PBEsol gives L12 Pt3Ag [Pm-3m] (+1.5% biaxial strain in the (110) plane, other dimensions held) a lowest zone-center optical phonon frequency (negative if imaginary) of 115.4 1/cm. PET-OMat-S (machine-learned potential) predicts that rutile HfO$_2$ [P4$_2$/mnm, #136] (+3% biaxial strain in the (001) plane, other dimensions held) has a lowest zone-center optical phonon frequency (negative if imaginary) of 87.84 1/cm. MACE-MPA-0 (machine-learned potential) gives Zn$_4$GeS$_6$ [Cc, #9] a lowest zone-center optical phonon frequency (negative if imaginary) of 52.66 1/cm. MACE-MPA-0 (machine-learned potential) gives PbYPTe [P4/mmm, #123] a lowest zone-center optical phonon frequency (negative if imaginary) of -58.30 1/cm. optB88-vdW gives α-Hf a lowest zone-center optical phonon frequency (negative if imaginary) of 68.42 1/cm. PBE+D3(BJ) gives AuLiSe [P6$_3$/mmc, #194] (remark: doubtful: it relaxed to a cell whose proportions differ from the given one's by over 8%) a lowest zone-center optical phonon frequency (negative if imaginary) of -77.41 1/cm. PET-OMat-S (machine-learned potential) gives HgMgCa$_2$N$_2$I$_2$ [Cmm2, #35] a lowest zone-center optical phonon frequency (negative if imaginary) of 47.56 1/cm. PBE predicts that Ag$_3$Ta [Pm$\bar{3}$m, #221] has a lowest zone-center optical phonon frequency (negative if imaginary) of 65.06 1/cm. Stillinger-Weber (force field) gives Hg$_3$S$_2$Se [P3m1, #156] (at 6 GPa) a lowest zone-center optical phonon frequency (negative if imaginary) of 41.76 1/cm. r2SCAN gives AlNi$_2$Ti [Fm$\bar{3}$m, #225] a lowest zone-center optical phonon frequency (negative if imaginary) of 116.5 1/cm. PBEsol gives CuPt-ordered In2PAs [R3m] (-2% biaxial strain in the (0001) plane) a lowest zone-center optical phonon frequency (negative if imaginary) of 44.41 1/cm. PET-OMat-S (machine-learned potential) gives SiC$_7$ [P$\bar{4}$3m, #215] (+1.6% biaxial strain in the (001) plane) a lowest zone-center optical phonon frequency (negative if imaginary) of 523.0 1/cm. EAM (force field) predicts that WTi [P2$_1$/m, #11] (+1.5% biaxial strain in the (001) plane, other dimensions held) has a lowest zone-center optical phonon frequency (negative if imaginary) of 91.82 1/cm. EAM (force field) predicts that AlNi$_2$W [Fm$\bar{3}$m, #225] (at 12 GPa) has a lowest zone-center optical phonon frequency (negative if imaginary) of 212.0 1/cm. MACE-MPA-0 (machine-learned potential) gives GeZrO$_4$ [Pmmn, #59] (remark: doubtful: it relaxed to a cell whose proportions differ from the given one's by over 8%) a lowest zone-center optical phonon frequency (negative if imaginary) of -132.3 1/cm. PET-OMat-S (machine-learned potential) gives HgVTi [I4mm, #107] a lowest zone-center optical phonon frequency (negative if imaginary) of 89.69 1/cm. PBEsol gives Zn$_2$CdO$_3$ [I$\bar{4}$m2, #119] (+1.5% biaxial strain in the (001) plane, other dimensions held) a lowest zone-center optical phonon frequency (negative if imaginary) of 77.98 1/cm. MEAM (force field) predicts that hcp Y [P6$_3$/mmc, #194] (+1.5% uniaxial strain along [11-20]) has a lowest zone-center optical phonon frequency (negative if imaginary) of 97.33 1/cm. PBEsol predicts that ordered Cd$_{0.5}$Hg$_{0.5}$Se [P$\bar{4}$m2, #115] (-1% biaxial strain in the (001) plane) has a lowest zone-center optical phonon frequency (negative if imaginary) of 25.09 1/cm. PET-OMAD-S+D3(BJ) (machine-learned potential) predicts that Ga4TeSeS2 [P3m1] (-1% uniaxial strain along [1-100]) has a lowest zone-center optical phonon frequency (negative if imaginary) of 29.03 1/cm. PBE predicts that TaScC$_2$ [R$\bar{3}$m, #166] has a lowest zone-center optical phonon frequency (negative if imaginary) of 179.6 1/cm. PBE gives C11b Ni$_2$Ta a lowest zone-center optical phonon frequency (negative if imaginary) of 169.0 1/cm. GFN1-xTB (tight binding) predicts that ordered Ga$_{0.5}$Al$_{0.5}$As [P3m1, #156] has a lowest zone-center optical phonon frequency (negative if imaginary) of 43.32 1/cm. PBEsol gives fluorite CdF2 [Fm-3m] (-1.5% uniaxial strain along [110]) a lowest zone-center optical phonon frequency (negative if imaginary) of 212.8 1/cm, an ε$_∞$ (isotropic average) of 2.866 and an isotropically averaged refractive index n(λ → ∞) of 1.693. As measured, unstrained CdF2 (Fm-3m) has an electronic permittivity of 2.4 and a refractive index of 1.562 (at 589 nm).